Simulation summary

At the AM05 level, Y3PSb2 [P-3m1] shows an E_f of -1.34 eV atom⁻¹.
At the MACE-MPA-0 (machine-learned potential) level, IrGe [F-43m] shows an E_f of 0.13 eV atom⁻¹. Experiment gives IrGe (Pnma) a formation enthalpy of -66.21 kJ/mol (direct synthesis calorimetry).
At the DFT (PBEsol) level, Ba4Te3S [Pm-3m] shows an E_f of -1.81 eV atom⁻¹.
According to r²SCAN+rVV10, PdNi5Si3 [Amm2] has an E_f of -0.51 eV atom⁻¹.
According to hybrid DFT (HSE06), ordered Hf0.25Zr0.75CoFeIn [P-43m] (remark: doubtful: it includes the strain energy of another functional's geometry) has an E_f of 0.11 eV atom⁻¹.
According to BEEF-vdW, MoTi4HfSi4 [P4/m] has an E_f of -0.72 eV atom⁻¹.
At the DFT (r2SCAN) level, NiAu3W [C2/c] shows an E_f of 0.35 eV atom⁻¹.
According to TM, Al5Ir6Si [Cmmm] (remark: doubtful: it includes the strain energy of another functional's geometry) has an E_f of -0.83 eV atom⁻¹.
According to hybrid DFT (HSE06), FeRe7 [Fm-3m] (remark: doubtful: it includes the strain energy of another functional's geometry) has an E_f of 0.14 eV atom⁻¹.
At the PET-OMat-S (machine-learned potential) level, BaIrBi2 [Cmcm] shows an E_f of -0.38 eV atom⁻¹.
According to DFT (PBEsol), Cu2TlCsCl4 [I222] has an E_f of -0.96 eV atom⁻¹.
At the rMS-RPBEl level, PdCo2Fe [P3m1] (remark: doubtful: it includes the strain energy of another functional's geometry) shows an E_f of 0.07 eV atom⁻¹.
At the DFT (PBEsol) level, SnAlNi2Co2 [Pmc2_1] shows an E_f of -0.21 eV atom⁻¹.
At the rev-vdW-DF2 level, Mo2TiWS8 [Imm2] shows an E_f of -1.06 eV atom⁻¹.
According to WC, LuSbO4 [P2_1/c] (remark: doubtful: it includes the strain energy of another functional's geometry) has an E_f of -2.43 eV atom⁻¹.
At the hybrid DFT (HSE06) level, V2KS2O [P4/mmm] shows an E_f of -1.86 eV atom⁻¹.